DFT results

r2SCAN predicts that Al3Ga2InP6 (Cm, no. 8) has a hole effective mass mh* harmonically averaged over directions of 0.373 m₀.
rev-vdW-DF2 predicts that GeSb2Se2Te2 (R3m, no. 160) (remark: doubtful: the gap is so narrow that the bands may be inverted) has a hole effective mass mh* harmonically averaged over directions of 1.020 m₀.
PBE+D3(BJ) predicts that a sheet of Bi3Sb3Se5S4 has a hole effective mass mh* harmonically averaged over directions of 1.250 m₀.
PBE+D3(BJ) predicts that GaInSSe (P6_3mc, no. 186) has a hole effective mass mh* harmonically averaged over directions of 0.239 m₀.
WC gives Cd4SSeTe2 (Pmm2, no. 25) a hole effective mass mh* harmonically averaged over directions of 0.126 m₀.
PBEsol gives GaInO14Sc2Si4 (C2, no. 5) a hole effective mass mh* harmonically averaged over directions of 2.323 m₀ and a mixing enthalpy with respect to C2 ScInSi2O7 and C2 ScGaSi2O7 of 6.930 meV/atom.
PBE gives Sc8AlInN10 (P-1) a hole effective mass mh* harmonically averaged over directions of 0.470 m₀ and a mixing enthalpy with respect to C2/m Sc4InN5 and C2/m Sc4AlN5 of 6.906 meV/atom.
LDA gives H4Li2Pd (I4/mmm, no. 139) a hole effective mass mh* harmonically averaged over directions of 1.191 m₀, a Hill shear modulus of 14.15 GPa, an E_VRH of 37.59 GPa, a single-crystal elastic constant C11 of 100.0 GPa and a single-crystal elastic constant C12 of 7.36 GPa.
rev-vdW-DF2 predicts that rhombohedral MoS2 has a hole effective mass mh* harmonically averaged over directions of 0.751 m₀. In experiments on MoS2 (2H, P63/mmc), the hole mass is 0.8 m_e (in the basal plane, 20 K, ARPES).
RPBE predicts that paraelectric LiNbO3 (R-3c, no. 167) (remark: doubtful) has a hole effective mass mh* harmonically averaged over directions of 0.854 m₀.
PBE predicts that CdMg5SeTe5 (P31m, no. 157) has a hole effective mass mh* harmonically averaged over directions of 0.488 m₀ and a mixing enthalpy with respect to P31m Cd6Te5Se and P31m Mg6Te5Se of 4.507 meV/atom.
revPBE gives GeN4O2Si2Ti (P1, no. 1) (remark: doubtful) a hole effective mass mh* harmonically averaged over directions of 2.584 m₀.
LDA gives ScInAl2O6 (R3) (remark: doubtful) a hole effective mass mh* harmonically averaged over directions of 2.101 m₀.
PBE+D3 gives a two-dimensional structure of BiCaFS2 (P4/nmm, no. 129) (1 layer) a hole effective mass mh* harmonically averaged over directions of 0.082 m₀.
PBEsol predicts that GeO12Si3Zr2 (P2, no. 3) has a hole effective mass mh* harmonically averaged over directions of 2.577 m₀, a Hill shear modulus of 25.79 GPa, an E_VRH of 64.59 GPa, a Γ-point frequency of the computational cell's topmost phonon branch of 1093 1/cm, a ν (Hill average) of 0.252 and a longitudinal wave velocity of the polycrystalline aggregate of 4.887 km/s.
PW91 gives HgZnSeSO8 (Pm) a hole effective mass mh* harmonically averaged over directions of 2.884 m₀.
LDA predicts that a sheet of SnGeS4 (I41/a) (3 layers) (remark: doubtful) has a hole effective mass mh* harmonically averaged over directions of 0.811 m₀.
PBE+D3(BJ) predicts that BrIn2P (Pmn2_1, no. 31) (remark: doubtful: the k-points may have missed a band edge, or a crossing of bands) has a hole effective mass mh* harmonically averaged over directions of 0.569 m₀.
revPBE+D3(BJ) gives a two-dimensional structure of 6R-I2Pb (1 layer) a hole effective mass mh* harmonically averaged over directions of 1.127 m₀.
LDA predicts that Ga2AlInO6 (R3) has a hole effective mass mh* harmonically averaged over directions of 1.652 m₀.
LDA gives HfNi2Sn2Zr (R3m, no. 160) a hole effective mass mh* harmonically averaged over directions of 0.593 m₀, a Hill shear modulus of 85.79 GPa, an E_VRH of 215.5 GPa, a single-crystal elastic constant C11 of 258.7 GPa and a single-crystal elastic constant C12 of 88.30 GPa.
GFN1-xTB (tight binding) gives C7Si5 (P1, no. 1) (remark: doubtful: the gap is so narrow that the bands may be inverted) a hole effective mass mh* harmonically averaged over directions of 0.656 m₀.
PBEsol gives Mg6S5Se (P31m, no. 157) a hole effective mass mh* harmonically averaged over directions of 0.639 m₀, a Hill shear modulus of 17.22 GPa, an E_VRH of 46.89 GPa, a Γ-point frequency of the computational cell's topmost phonon branch of 346.8 1/cm, a mixing enthalpy with respect to P63mc MgSe and P63mc MgS of 2.110 meV/atom and a ν (Hill average) of 0.361.
PBEsol predicts that Cs2F6Pd (Fm-3m, no. 225) (remark: doubtful) has a hole effective mass mh* harmonically averaged over directions of 5.711 m₀.
PBEsol gives Al6As2PSb3 (Cm) a hole effective mass mh* harmonically averaged over directions of 0.205 m₀, a Hill shear modulus of 33.60 GPa, an E_VRH of 85.46 GPa, a Γ-point frequency of the computational cell's topmost phonon branch of 396.9 1/cm and a mixing enthalpy with respect to R3m Al2AsSb and R3m Al2PSb of -0.532 meV/atom.
revPBE gives β-O7Si2Y2 a hole effective mass mh* harmonically averaged over directions of 2.644 m₀.
LDA gives a two-dimensional structure of orthorhombic GeSe (3 layers) (remark: doubtful) a hole effective mass mh* harmonically averaged over directions of 0.236 m₀.
PBEsol predicts that CaMg2P2O8 (R3m) (remark: doubtful) has a hole effective mass mh* harmonically averaged over directions of 2.482 m₀.
rSCAN gives Ge2O6Sn (C2, no. 5) (remark: doubtful) a hole effective mass mh* harmonically averaged over directions of 2.239 m₀.
PBE+D3(BJ) gives a sheet of MnBi2Te4 (R-3m) (1 layer) a hole effective mass mh* harmonically averaged over directions of 0.421 m₀ and a largest atomic spin magnetic moment of 4.171 μB.
PBEsol predicts that GeO16Si6Sn (Immm, no. 71) has a hole effective mass mh* harmonically averaged over directions of 1.299 m₀ and a mixing enthalpy with respect to Cmmm GeSi3O8 and Cmmm SnSi3O8 of 6.635 meV/atom.
rev-vdW-DF2 predicts that SnGe3Se4 (P21/m) has a hole effective mass mh* harmonically averaged over directions of 0.170 m₀.